Simulation summary

Calculations on geikielite (MgTiO3) (space group R-3) (at 5 GPa) with PET-OMAD-S (machine-learned potential) yield an elastic constant C44 of 90.12 GPa, a Poisson's ratio (Hill average) of 0.292, a longitudinal speed of sound in a polycrystal of 8.832 km/s, a transverse speed of sound in a polycrystal of 4.789 km/s and an elastic Debye temperature of 740.7 K. Experimentally, MgTiO3 (R-3) at ambient pressure has a Debye temperature of 687 K (from elastic constants, from the density and sound velocities measured by Liebermann). Experimentally, MgTiO3 (ilmenite structure, R-3) at ambient pressure has a longitudinal speed of sound of 8.38 km/s (polycrystal) and a transverse speed of sound of 4.49 km/s (polycrystal).
Calculations on Ti2NbCN2 (space group I4mm, no. 107) with PET-OMat-S (machine-learned potential) yield an energy of formation of -1.25 eV per atom.
With revPBE+D3(BJ), we obtain for α-alane (aluminium hydride) (pressure: 20 GPa) a hole mass (harmonic mean over directions) of 0.623 m_e.
With PBEsol, we obtain for AlRu (space group P63/mmc) a bulk modulus of 207 GPa. As measured, AlRu (Pm-3m) has a bulk modulus of 208 GPa (polycrystal, experimental column of Table 8).
With PBEsol, we obtain for cubic mercury(II) fluoride (uniaxially strained by -2.4% along [111]) an energy relative to the unstrained cell of 0.795 meV/atom and a uniaxial stress, positive in tension of -0.662 GPa.
Calculations on 2H-carborundum (uniaxially strained by -2.4% along [0001]) with GFN1-xTB (tight binding) yield a volume of 11.1 Å³ per atom. In the lab, unstrained SiC (P63mc) shows a volume of 10.34 Å³/atom (diffraction).
With PET-OMat-S (machine-learned potential), we obtain for CuZnSTe (space group R3m) an elastic constant C44 of 16.74 GPa, a Poisson's ratio (Hill average) of 0.400, a longitudinal speed of sound in a polycrystal of 3.672 km/s, a transverse speed of sound in a polycrystal of 1.500 km/s and an elastic Debye temperature of 178.9 K.
With PBEsol, we obtain for ordered Ga0.25Al0.75Sb (space group I-42m, no. 121) a mean electron mass of 0.14 electron masses.
Calculations on indium(III) phosphide (InP) ((110) biaxial strain, ε_∥ = +2%, ε_⊥ = 0) with GLLB-SC yield a theoretical band gap of 1.05 eV. Measurements on unstrained InP (F-43m) find a band gap of 1.3 eV (300 K).
With PBE, we obtain for LuCuS2 (space group P3m1, no. 156) (with the lattice vectors of ScCuS2) a theoretical band gap of 1.03 eV.
Calculations on CsCl-type RhMg with PBEsol yield a density of 7.208 g/cm³, a mean distance to the nearest neighbour of 2.670 Å, a lattice constant a of 3.083 Å and a mean distance from the Mg site to its 8 nearest neighbours of 2.670 Å. Measurements on it find a = 3.099 Å (diffraction).
With r²SCAN+D3(BJ)-ATM, we obtain for AgCu2In (space group P-6m2, no. 187) (remark: doubtful) a mean Fermi velocity of 10.19 10⁵ m/s.